First-principles data

optB88-vdW gives ScRhCuMg (F-43m) a density of states within about 0.2 eV of the Fermi level of 0.643 states/eV per atom and a mean Fermi velocity of 4.785 10⁵ m/s. MVS predicts that MgPtO3 (Cmcm, no. 63) has a hole mass (harmonic mean over directions) of 2.165 m_e. r²SCAN predicts that BeZn4S4Te (R3m, no. 160) (remark: without LO-TO splitting) has a highest zone-center phonon of 592 cm⁻¹. HSE gives Cu2InGaSe2Te2 (C2, no. 5) ((001) plane strained biaxially by -3%) a theoretical band gap of 0.93 eV. HSE gives L12-ordered AgCu3 (at the lattice parameters of PdCu3) a density of states within about 0.2 eV of the Fermi level of 0.287 states/eV per atom. GGA-PBEsol gives Mg2Zn3O5 (I4/mmm, no. 139) a formation energy of -1.96 eV per atom. r²SCAN gives CaAu5 (P6/mmm, no. 191) a theoretical band gap of 0.00 eV. Experiment gives CaAu5 (AuBe5 type, F-43m) a band gap of 0 eV (a metal, no gap). AM05 gives Ba3CaMg2 (P4/mmm, no. 123) a density of states within about 0.2 eV of the Fermi level of 1.112 states/eV per atom. PBE0 gives SnSiGe2 (P-4m2, no. 115) ((001) plane strained biaxially by -1.5%) a theoretical band gap of 1.29 eV. vdW-DF3-opt1 predicts that Ti2MoRu (Fm-3m, no. 225) has a formation energy of -0.41 eV per atom. HSE predicts that MgSc2Sn (P4/mmm, no. 123) (remark: without LO-TO splitting) has a highest zone-center phonon of 280 cm⁻¹. r²SCAN gives InB4P4Sb (I-4, no. 82) a hole mass (harmonic mean over directions) of 0.411 m_e, a shear modulus (Hill average) of 103.6 GPa, a Young's modulus (Hill average) of 244.1 GPa, an elastic constant C11 of 244.6 GPa and an elastic constant C12 of 54.97 GPa. HSE predicts that KH2N (Cm, no. 8) has a mean distance from the K site to its 14 nearest neighbours of 2.962 Å. GGA-PBEsol gives Zr2NiGe (P2_1/m, no. 11) a lowest optical phonon at the zone centre (negative if imaginary) of 93.41 cm⁻¹. HSE12 predicts that HgGaI (P3m1, no. 156) has a theoretical band gap of 0.41 eV. DFT-LDA predicts that Cu3GeN (Pm-3m) has a formation energy of 0.33 eV per atom. optB86b-vdW gives tantalum arsenide (TaAs) (P-62m, no. 189) a volume of 20.0 Å³ per atom. PET-OMat-S (machine-learned potential) gives B19 TiAu (under biaxial strain of +1.5% in the (001) plane, other dimensions fixed) an energy relative to the unstrained cell of 6.527 meV/atom and a mean in-plane stress, positive in tension of 3.961 GPa. r²SCAN gives Zr2VCr (R-3m) (remark: doubtful) an elastic constant C44 of 41.93 GPa, a highest zone-centre vibration of the computed cell of 205.1 cm⁻¹, a Poisson's ratio (Hill average) of 0.297, a longitudinal speed of sound in a polycrystal of 4.900 km/s, a transverse speed of sound in a polycrystal of 2.632 km/s and an elastic Debye temperature of 328.0 K. GGA-PBEsol gives Zn2Ga3InO8 (R-3m, no. 166) a volume of 10.9 Å³ per atom. HSE predicts that Li2SnF6 (P-31m) has a theoretical smallest direct gap of 7.887 eV. TASK predicts that thorium nitride iodide (ThNI) (P4/nmm, no. 129) has a theoretical smallest direct gap of 3.714 eV. GGA-PBEsol gives AuIn2 (P4/mmm, no. 123) a resistivity times mean free path, ρλ (along c) of 12.74 10⁻¹⁶ Ω m². vdW-DF-C09 predicts that FeB (Cmcm) has a magnetic moment of 0.73 μB per atom. In experiments on FeB (beta-FeB type, Pnma), the saturation moment per atom is 0.55 μB (4 K, magnetometry). HSE predicts that In2AlGaS4 (Cm, no. 8) ((010) plane strained biaxially by +1%) has a theoretical band gap of 1.68 eV. GGA-PBEsol gives Hg4S3Se (I4/mmm, no. 139) (remark: without LO-TO splitting) a highest zone-center phonon of 242 cm⁻¹. optB86b-vdW predicts that Cu2HgPbTe4 (I-42m) (remark: doubtful: it includes the strain energy of another functional's geometry) has a formation energy of -0.04 eV per atom. r²SCAN gives LiNbO3-type zinc metatitanate ((0001) plane strained biaxially by -1.5%) an energy relative to the unstrained cell of 5.887 meV/atom and a mean in-plane stress, positive in tension of -6.190 GPa. r2SCAN+D3(BJ) gives Cu2Bi2O2SSe (P4mm, no. 99) (uniaxial strain ε = -1.2% along [001]) an energy relative to the unstrained cell of 0.559 meV/atom and a uniaxial stress, positive in tension of -0.908 GPa. GGA-PBEsol predicts that Li6YLuBi4 (C2/m, no. 12) has a bulk modulus of 42 GPa. r²SCAN gives BaCuScSe3 (P21/m) a formation energy of -1.72 eV per atom. DFT-LDA predicts that calcium thioaluminate (CaAl2S4) (P-42m, no. 111) has an elastic constant C11 of 57.91 GPa, an elastic constant C12 of 54.90 GPa, an elastic constant C13 of 28.55 GPa, an elastic constant C33 of 71.44 GPa and an elastic constant C44 of -7.87 GPa.